Calculated properties

Q: What does HSE06 with spin-orbit coupling give for scheelite-type W2BiNaO8 (I-4, no. 82)?
A: The calculated band gap is 3.70 eV.
In experiments on W2BiNaO8 (alloy, I41/a), the band gap is 3.5 eV (300 K, optical transmission).